Benchmark for BaTa2V2O11 (R-3m)

Band gap
- calculated, DFT (r2SCAN): 3.07 eV
- calculated, r²SCAN+U: 3.10 eV
- calculated, DD-r²SCANH with spin-orbit coupling: 5.02 eV
- calculated, GW (G₀W₀@r²SCAN): 4.66 eV
- calculated, hybrid DFT (HSE06): 4.11 eV
- experiment: 2.36 eV (powder, UV-vis diffuse reflectance)